An isolated sheet of BiAs3Se2Te4 (on the lattice of BiSb3Se2Te4) was studied in PET-MAD-S 1.6 (machine-learned potential) (remark: without LO-TO splitting), where its top zone-centre optical mode equals 202 cm-1.
Within PBEsol, Al2CTe (R3m) (+3% shear strain between [1-100] and [0001]) (remark: without LO-TO splitting) is found to have a top zone-centre optical mode of 684 cm-1.
ordered Hf0.5Zr0.5 (P-6m2) (+1% biaxial strain in the (0001) plane) was studied in PBEsol (remark: without LO-TO splitting), where its top zone-centre optical mode equals 135 cm-1.
Within PBEsol, an isolated sheet of ordered MoS0.5Se1.5 (+0.75% biaxial strain in its plane) (remark: without LO-TO splitting) is found to have a top zone-centre optical mode of 411 cm-1.
PtS (P42/mmc) (+1.5% biaxial strain in the (100) plane) was studied in PBEsol (remark: without LO-TO splitting), where its top zone-centre optical mode equals 457 cm-1.
Co3Ni5Si3Ge (Pm) was studied in PET-OMat-S (machine-learned potential) (remark: without LO-TO splitting), where its top zone-centre optical mode equals 387 cm-1.
Within r2SCAN, wurtzite AlSb (remark: without LO-TO splitting) is found to have a top zone-centre optical mode of 323 cm-1. In experiments on AlSb (F-43m), the highest zone-centre phonon is 319 cm⁻¹ (infrared reststrahlen reflectivity).
Within GFN1-xTB (tight binding), fluorite-type CoSi2 (Fm-3m) (+2% uniaxial strain along [111]) (remark: without LO-TO splitting) is found to have a top zone-centre optical mode of 333 cm-1.
TiWO5 (Amm2) was studied in PET-OMAD-S (machine-learned potential) (remark: without LO-TO splitting), where its top zone-centre optical mode equals 838 cm-1.
Within PBE+D3(BJ), WSSe (P-3m1) (+3% biaxial strain in the (0001) plane) (remark: without LO-TO splitting) is found to have a top zone-centre optical mode of 408 cm-1. Experiment gives WSSe (P3m1) a highest zone-centre phonon of 422 cm⁻¹ (film, 1 layer, 10 K, Raman).
Within MACE-MPA-0 (machine-learned potential), Sc2CoZrO6 (Fm-3m) (remark: without LO-TO splitting) is found to have a top zone-centre optical mode of 914 cm-1.
Within rigid-ion Morse (force field), alpha-LiAlO2 (R-3m) (-0.5% uniaxial strain along [0001]) (remark: without LO-TO splitting) is found to have a top zone-centre optical mode of 852 cm-1.
Within PBEsol+D3, orthorhombic SiSe2 (+1.5% biaxial strain in the (001) plane) (remark: doubtful: it relaxed to a cell whose proportions differ from the given one's by over 8%; without LO-TO splitting) is found to have a top zone-centre optical mode of 509 cm-1. Experiment gives unstrained SiSe2 (bulk chain structure of edge-sharing tetrahedra, Ibam) a highest zone-centre phonon of 515 cm⁻¹ (Raman).
Within PBEsol, ordered ZnS0.5Se0.5 (P3m1) (+2.4% biaxial strain in the (0001) plane) (remark: without LO-TO splitting) is found to have a top zone-centre optical mode of 325 cm-1.
Zn2GeSiN4 (Pc) was studied in PET-MAD-S 1.6 (machine-learned potential) (remark: without LO-TO splitting), where its top zone-centre optical mode equals 861 cm-1.
Within PET-OMat-S (machine-learned potential), CuSnTeSe (R3m) (remark: without LO-TO splitting) is found to have a top zone-centre optical mode of 149 cm-1.
LaNbO4 (I41/a) was studied in PET-MAD-S 1.6+D3(BJ) (machine-learned potential) (remark: without LO-TO splitting), where its top zone-centre optical mode equals 762 cm-1. Measurements on LaNbO4 (C2/c) find a highest zone-centre phonon of 803 cm⁻¹ (at room temperature, by Raman spectroscopy, on a polycrystal).
KLi6BiO6 (R-3m) (+0.5% uniaxial strain along [1-100]) was studied in PBE (remark: without LO-TO splitting), where its top zone-centre optical mode equals 549 cm-1.
Ga3Al3NP5 (Cm) was studied in GFN1-xTB (tight binding) (remark: without LO-TO splitting), where its top zone-centre optical mode equals 456 cm-1.
Within MACE-MPA-0 (machine-learned potential), CdZnTe2 (R3m) (remark: without LO-TO splitting) is found to have a top zone-centre optical mode of 158 cm-1.
Within PET-OMat-S (machine-learned potential), S (P3221) (remark: without LO-TO splitting) is found to have a top zone-centre optical mode of 487 cm-1. Experimentally, S (Fddd) has a highest zone-centre phonon of 477 cm⁻¹ (the highest of the modes with A_g symmetry, below 20 K, by vibrational spectroscopy).
Sc3Ga2AlN6 (Cm) (+1.6% biaxial strain in the (100) plane) was studied in PBE (remark: without LO-TO splitting), where its top zone-centre optical mode equals 701 cm-1.
Within PBEsol, hexagonal diamond Si (remark: without LO-TO splitting) is found to have a top zone-centre optical mode of 503 cm-1. Measurements on Si (P63/mmc) find a highest zone-centre phonon of 516 cm⁻¹ (4-layer polytype, powder, Raman at room temperature).
Within PBEsol, an isolated sheet of Bi2Te2Se (remark: without LO-TO splitting) is found to have a top zone-centre optical mode of 159 cm-1.